Computed values

When IrPdSb4 (space group No. 14) is calculated with DFT-r2SCAN, the average Bader charge of Ir is -0.89 e, the average Bader charge of Pd is -0.52 e and the average Bader charge of Sb is 0.35 e. When Ru3Pt5 (space group No. 123) is calculated with DFT-r2SCAN, the interband imaginary permittivity ε″ at 0.5 eV is 217, the interband imaginary permittivity ε″ at 0.75 eV is 113, the interband imaginary permittivity ε″ at 1 eV is 81, the interband imaginary permittivity ε″ at 1.25 eV is 55, the interband imaginary permittivity ε″ at 1.5 eV is 42 and the interband imaginary permittivity ε″ at 2 eV is 30. We ran DFT-r2SCAN on Ag8Te (space group No. 139) and found that its Ag 4d PDOS per atom integrated over occupied states is 9.9, its EF-referenced center of mass of the occupied Ag 4d partial DOS is -4.72 eV, its Te 5s PDOS per atom integrated over occupied states is 1.9, its EF-referenced center of mass of the occupied Te 5s partial DOS is -11.86 eV, its Te 5p PDOS per atom integrated over occupied states is 4.7 and its EF-referenced center of mass of the occupied Te 5p partial DOS is -3.79 eV. We ran r2SCAN+U on ScPuF6 (space group Fm-3m) and found that its Sc 3d PDOS per atom integrated over occupied states is 1.0, its normalized first moment of the occupied Sc 3d projected density of states about the VBM is -5.98 eV, its Pu 6d PDOS per atom integrated over occupied states is 0.8, its normalized first moment of the occupied Pu 6d projected density of states about the VBM is -5.77 eV, its Pu 5f PDOS per atom integrated over occupied states is 5.2 and its normalized first moment of the occupied Pu 5f projected density of states about the VBM is -0.41 eV. When CH10Cl3MnNO2 (space group No. 14) is calculated with r2SCAN+U+rVV10, the first-neighbor distance r(H–O) is 0.98 Å, the first-neighbor distance r(N–H) is 1.03 Å, the first-neighbor distance r(H–C) is 1.08 Å, the first-neighbor distance r(H–Cl) is 2.11 Å, the first-neighbor distance r(Mn–O) is 2.21 Å and the first-neighbor distance r(Mn–Cl) is 2.51 Å. When Na3Tl3HgBr8 (space group No. 166) is calculated with r2SCAN+rVV10, the average Bader charge of Na is 0.87 e, the average Bader charge of Tl is 0.68 e, the average Bader charge of Hg is 0.78 e and the average Bader charge of Br is -0.68 e. We ran DFT-r2SCAN on Ca2Mg3Cu4 (space group No. 12) and found that its interband imaginary permittivity ε″ at 3 eV is 5.6 and its interband imaginary permittivity ε″ at 5 eV is 3.4. When MnTi4S8 (space group No. 164) is calculated with r2SCAN+rVV10, the heat of formation is -1.46 eV atom⁻¹. We ran DFT-r2SCAN on Mn2Pd5Sb (space group Pbam) and found that its bandgap calculated with spin–orbit coupling (SOC) is 0.00 eV. When C5H4N4S (space group No. 72) is calculated with r2SCAN+rVV10, the energy above the hull (EAH) is 192 meV atom⁻¹, the cohesive energy per atom is 4.99 eV atom⁻¹ and the D_calc is 1.67 g cm⁻³. As measured, ScNbO4 (P2/c) has an optical gap of 4.8 eV (from a fit with excitons, not a Tauc plot, at room temperature, by diffuse reflectance, on a powder). When wolframite-type scandium niobate is calculated with GW (G₀W₀@r2SCAN), the computed electronic band gap is 5.48 eV. When CaCuScTeS2 (space group No. 63) is calculated with r2SCAN shifted to the HSE06 gap, the n∞ is 2.76, the clamped-ion dielectric permittivity ε(∞) is 7.63, the n(589 nm) is 3.23, the long-wavelength refractive-index anisotropy is 0.215, the birefringence value (Δn) at λ = 589 nm is 0.637 and the direct-transition absorption onset at α = 1 × 10⁴ cm⁻¹ is 2.00 eV. We ran DFT-r2SCAN on ScHfIr2 (space group No. 139) and found that its computed electronic band gap is 0.00 eV. When MnFe6Al5 (space group Cmmm) is calculated with DFT-r2SCAN, the largest magnetic moment from the spin density integrated over an atomic sphere is 3.16 Bohr magnetons. When K3Ce3GeS8 (space group R-3m) is calculated with r2SCAN+rVV10, the computed total gap width in the non-metallic spin channel is 0.94 eV. We ran DFT-r2SCAN on Rh2ZnGe (space group No. 225) and found that its average atomic basin volume of rhodium from Bader analysis is 15.7 Å3, its average atomic basin volume of zinc from Bader analysis is 10.1 Å3 and its average atomic basin volume of germanium from Bader analysis is 12.5 Å3.